DFT (r2SCAN) gives Al2IrW in P4/nmm a ΔEf of -0.53 eV/atom.
DFT-PBE predicts that FOV in Fddd has a ΔEf of -2.41 eV/atom.
DFT-PBE gives LaRhTl2 in Cmcm a ΔEf of -0.40 eV/atom.
DFT (r2SCAN) predicts that LiLu2CuTe4 in P3m1 has a ΔEf of -1.20 eV/atom.
DFT (r2SCAN) gives F4TiTl in Imma a ΔEf of -3.07 eV/atom.
DFT (r2SCAN) gives B2Co2Mn in Cmmm a ΔEf of -0.18 eV/atom.
DFT (r2SCAN) gives BaRu2O5Cl2 in C2 a ΔEf of -1.47 eV/atom.
r²SCAN+D4 gives AsOF3 in R3m a ΔEf of -1.90 eV/atom.
DFT (r2SCAN) gives Cr2GaO8Ta in Cmmm a ΔEf of -2.36 eV/atom.
DFT (r2SCAN) gives orthorhombic FeLaO3 in Pnma a ΔEf of -2.79 eV/atom. In the lab, it shows a formation enthalpy of -1374 kJ/mol (298 K).
r²SCAN+rVV10 predicts that antiperovskite Fe3RhN in Pm-3m has a ΔEf of -0.16 eV/atom.
DFT (r2SCAN) gives Co3H2Y in R-3m a ΔEf of -0.20 eV/atom.
r²SCAN+U predicts that Ba5Co2Nb2O14 in P-3m1 has a ΔEf of -2.66 eV/atom.
DFT-PBE predicts that ErLaS2Se in Pnma has a ΔEf of -2.06 eV/atom.
DFT (r2SCAN) predicts that LiCa4C6N3 in R3m has a ΔEf of -0.60 eV/atom.
DFT (r2SCAN) gives AlCoO6Pr2 in P21/c a ΔEf of -3.02 eV/atom.